Formula	Symmetry	System	Method	Calculated E_gap [eV]	measured
Sb2SeTe2(010)	Pm	6.3-Å-thick slab	DFT (PBE)	0.00	bulk Sb2SeTe2 (alloy, R-3m): band gap = 0.24 eV (300 K, infrared transmission)